Benchmark for rock-salt CoO (Fm-3m)

Static dielectric constant: calculated: PBE+U 17.4; PBE0 13.6; r2SCAN+U, with HSE06's ε∞ 13.7; HSE06 13.6; HSEsol 12.9; B3LYP 15.8 | experiment: 12.9 (single crystal, 298 K, dielectric measurement); 14.8 (295 K, infrared reflectivity); 14 (single crystal, 295 K, infrared reflectivity); 13 (distorted rocksalt, antiferromagnetic, single crystal, dielectric spectroscopy)
Longitudinal speed of sound: calculated: PET-OMat-S (machine-learned potential) 6.348 km/s | experiment: 6.541 km/s (rock salt, single crystal, 295 K, Hill average from single-crystal constants, ultrasonic pulse); 6.56 km/s (293 K)
Cohesive energy: calculated: r²SCAN 4.86 eV/atom; r2SCAN+rVV10 5.03 eV/atom | experiment: 937 kJ/mol, or 4.86 eV per atom (heats of formation); 911.8 kJ/mol, or 4.725 eV per atom (298 K)
Grüneisen parameter at 300 K: calculated: a learned potential, quasi-harmonic to first order, on a structure that the potential relaxed and DFT didn't 1.55 | experiment: 2.156 (rock salt, single crystal, 295 K, ultrasonic pulse); 2.175 (rock salt, single crystal, 303 K, ultrasonic pulse)
Density: calculated: r2SCAN+U 6.43 g/cm³; GGA-PBEsol 6.917 g/cm³; r²SCAN 6.58 g/cm³; PBE+U 6.23 g/cm³; r2SCANh 6.55 g/cm³; r2SCAN+U+rVV10 6.5 g/cm³; HSE06+D3 6.46 g/cm³; HSE06 6.48 g/cm³; r2SCAN+rVV10 6.64 g/cm³ | experiment: 6.45 g/cm³ (cubic, 298 K); 6.39 g/cm³ (293 K); 6.43 g/cm³ (cubic); 6.44 g/cm³ (rock salt, 303 K, X-ray density)
C11: calculated: PET-OMat-S (machine-learned potential) 257.7 GPa; r²SCAN 406.8 GPa | experiment: 260 GPa (298 K); 261.23 GPa (single crystal, 298 K); 256 GPa